DFT results

| compound | space group | case | theory | remark | result | experiment |
|---|---|---|---|---|---|---|
| cristobalite-type GeO2 | P4_12_12 | uniaxial [100] strain of +2.25%, laterally clamped | HISS | - | theoretical lowest direct bandgap 6.801 eV; strain energy Es 1.139 meV/atom; uniaxial stress (tension positive) 1.046 GPa | unstrained GeO2 (rutile, P42/mnm): band gap = 4.68 eV (10 K, optical absorption) |
| Li5Ag3 | Cmmm | - | AM05 | - | density of states N(E) averaged over approximately EF ± 0.2 eV 0.351 states/eV per atom | - |
| Sn3Si5GeC3 | Cm | - | SevenNet-l3i5 (machine-learned potential) | - | bulk modulus K 93 GPa | - |
| TaPt2Cu | Pmmm | - | HISS+SOC | - | V/N 15 Å³/atom | - |
| CrPt4 | I4/m | - | HSE06 hybrid DFT | not the ground state | theoretical Eg 0.0 eV | - |
| LiScPtSn | F-43m | +2% biaxial strain in the (001) plane | DFT-LDA | - | V/N 17 Å³/atom | - |
| cubic antiperovskite Sr3SnO | - | uniaxially strained by +0.8% along [001] | r2SCAN meta-GGA | - | mass per unit volume 4.821 g/cm3; average nearest-neighbour interatomic distance 2.787 angstrom; shortest O nearest-neighbour distance 2.569 angstrom; distance from O to its farthest first-shell neighbor 2.594 angstrom; mean strain normal to the load axis -0.167 % | unstrained Sr3SnO (perovskite type, Pm-3m): density = 4.78 g/cm³ |
| AuIn2 | Fm-3m | uniaxially strained by +0.8% along [111] | DFT (PBEsol) | without LO-TO splitting | top zone-centre optical mode 120 cm-1 | - |
| Ti2Ag | I4/mmm | - | r2SCAN meta-GGA | - | basal-plane ρλ 17.88 10⁻¹⁶ Ω m²; (ρλ)_c 10.67 10⁻¹⁶ Ω m² | - |
| Zr2PtSi2 | Immm | - | PET-OMat-S (machine-learned potential) | - | V/N 17 Å³/atom | - |
| BaSr | Fd-3m | - | r²SCAN-L | - | density of states N(E) averaged over approximately EF ± 0.2 eV 1.601 states/eV per atom; average Fermi velocity 2.286 10⁵ m/s | - |
| In2BiSbS2 | Cm | uniaxially strained by -3% along [010] | SevenNet-0+D3(BJ) (machine-learned potential) | without LO-TO splitting | top zone-centre optical mode 257 cm-1 | - |
| NaTlS2 | P-6m2 | - | LDA (VWN) | - | theoretical Eg 0.7 eV | - |
| Cu2HgPbSSe3 | Cm | - | DFT-LDA | doubtful: it includes the strain energy of another functional's geometry | enthalpy of formation -0.2 eV per atom | - |
| Hg2Cd4SeTe5 | P3m1 | - | r2SCAN meta-GGA | - | V/N 34 Å³/atom | - |
| CsGaSe2 | C2 | - | PET-OMAD-S (machine-learned potential) | - | enthalpy of formation -1.0 eV per atom | - |
| Li4AgAu3Se4 | C2/m | - | SevenNet-l3i5 (machine-learned potential) | - | bulk modulus K 30 GPa | - |
| In2AlGaSbAs3 | Cm | - | SevenNet-0+D3(BJ) (machine-learned potential) | - | softest optical mode frequency at q = 0 (negative if unstable) 61.26 cm-1 | - |
| TbOF | P4/nmm | fixed ErOF cell | HLE17 | - | magnetic moment per atom 2.0 Bohr magnetons per atom | - |
| TiMoSi3C5 | P3m1 | -1% (0001) biaxial strain | HSE06 hybrid DFT | - | density of states N(E) averaged over approximately EF ± 0.2 eV 0.224 states/eV per atom | - |
| Sr3V2O6 | I4/mmm | - | BEEF-vdW | doubtful: it includes the strain energy of another functional's geometry | enthalpy of formation -2.7 eV per atom | - |
| Nb4Ir4Ga2BiSb | I-4 | - | HSE06 hybrid DFT | - | softest optical mode frequency at q = 0 (negative if unstable) 94.91 cm-1 | - |
| MnMoF6 | R-3 | - | r2SCAN meta-GGA | - | magnetic moment per atom 0.9 Bohr magnetons per atom | - |
| RbAuF6 | R-3 | - | vdW-DF-C09 | - | enthalpy of formation -1.6 eV per atom | - |
| LaPd2Ag3 | P6/mmm | - | SevenNet-l3i5 (machine-learned potential) | - | C44 32.44 GPa; VRH Poisson's ratio 0.341; longitudinal wave speed cL in a polycrystal 3.924 km s⁻¹; isotropic aggregate VS 1.928 km s⁻¹; elastic-constant Debye temperature TD 235.4 K | - |
| LiGeNO | Pmmn | - | r2SCAN meta-GGA | - | static εr 21 | - |
| hexagonal MnCoGe | P63/mmc | +2.4% biaxial strain in the (10-10) plane | r2SCAN meta-GGA | - | magnetic moment per atom 1.5 Bohr magnetons per atom | unstrained MnCoGe (Ni2In type, P63/mmc): saturation moment per atom = 0.9 μB |
| LuAl | Pm-3m | uniaxially strained by +1.6% along [001] | r2SCAN meta-GGA | - | mass per unit volume 7.849 g/cm3; average nearest-neighbour interatomic distance 3.028 angstrom; shortest Al nearest-neighbour distance 3.028 angstrom; distance from Al to its farthest first-shell neighbor 3.028 angstrom; mean strain normal to the load axis -0.645 % | - |
| HfZr3Zn2N2 | Cm | - | DFT (PBEsol) | - | bulk modulus K 136 GPa | - |
| FeMn2CoAl2 | I4/mmm | - | HSE06 hybrid DFT | - | enthalpy of formation -0.1 eV per atom | - |
| Cu2InAlO4 | P2/m | - | DD-r²SCANH | - | theoretical Eg 2.9 eV | - |
| GeSe | R-3m | fixed GeTe cell | HSE06 hybrid DFT | - | theoretical lowest direct bandgap 0.798 eV | unstrained GeSe (orthorhombic layered, Pnma): smallest direct gap = 1.21 eV (300 K, photoreflectance) |